Ba1 N2 Ti1 [P4/nmm, #129] was studied in TPSS (remark: doubtful), where its conduction-band effective mass equals 0.26 m0.

Within DFT (LDA), Ga1 Ni1 O3 [P6<sub>3</sub>/mmc, #194] (+1% biaxial strain in the (11-20) plane, other dimensions held) is found to have a net magnetization of 0.2 μB per atom.

Ag1 Al1 La1 Sr1 [F-43m, #216] was studied in DFT-HSE06 (remark: without LO-TO splitting), where its highest-frequency Γ mode without LO–TO splitting equals 184 cm^-1.

Within DFT-HSE06, CrB-type YGe (+0.8% biaxial strain in the (001) plane) is found to have a D(E) averaged from about 0.2 eV below to about 0.2 eV above E<sub>F</sub> of 0.387 states/eV per atom, an avg. Fermi velocity v<sub>F</sub> of 5.787 10⁵ m/s, a strain energy per atom of 1.791 meV/atom and a ⟨σ<sub>∥</sub>⟩ (tension positive) of 1.476 GPa.

Within DFT-r2SCAN, F1 O3 Se1 Tl1 [P2<sub>1</sub>/m, #11] is found to have a mean atomic volume of 16 Å³ per atom.

Ag1 H2 K1 [C2/m, #12] was studied in DFT-r2SCAN, where its mean atomic volume equals 19 Å³ per atom.

ordered Sn<sub>0.25</sub>Si<sub>0.75</sub> [C2/m, #12] was studied in DFT-r2SCAN, where its mean atomic volume equals 23 Å³ per atom.

ordered CsPbI<sub>1.5</sub>ClBr<sub>0.5</sub> [Amm2, #38] was studied in AM05, where its harmonic mean of the directional hole effective masses equals 0.206 m0.

Ga1 Sn1 Ti4 [P-6m2, #187] (-3% biaxial strain in the (11-20) plane) was studied in PET-OMAD-S (machine-learned potential), where its lowest ω<sub>opt</sub>(Γ) (< 0 if imaginary) equals 73.36 cm^-1.

In experiments on HfGe2 (Cmcm), the volume is 18.03 Å³/atom (diffraction). hafnium digermanide [Cmcm, #63] was studied in DFT-r2SCAN, where its mean atomic volume equals 18 Å³ per atom.

Within HSE06+D3(BJ), Se1 Ta2 [P4/nmm, #129] (+1% biaxial strain in the (001) plane) is found to have a lowest ω<sub>opt</sub>(Γ) (< 0 if imaginary) of 58.87 cm^-1.

Within DFT-PBEsol, VZrCrRu [P4mm] is found to have a mean atomic volume of 14 Å³ per atom.

Ca1 Ga1 Zn1 [P6<sub>3</sub>/mmc, #194] was studied in DFT-PBEsol, where its bulk modulus B<sub>0</sub> equals 51 GPa.

Within DFT-PBEsol, Eu1 Mn2 P2 [P-3m1, #164] is found to have a crystal density of 6.588 g/cm^3, a ⟨d<sub>NN</sub>⟩ of 2.367 Å, a lattice constant a of 3.744 Å, a unit-cell parameter c of 6.723 Å and an average distance from the Eu site to its 6 nearest neighbors of 2.876 Å.

AgSc4Zr [P4/mmm] (on the lattice of MgSc4Zr) was studied in rMS-RPBEl, where its D(E) averaged from about 0.2 eV below to about 0.2 eV above E<sub>F</sub> equals 1.437 states/eV per atom.

Within DFT-PBEsol, Nb3AsP2 [Fdd2] is found to have a mean atomic volume of 16 Å³ per atom.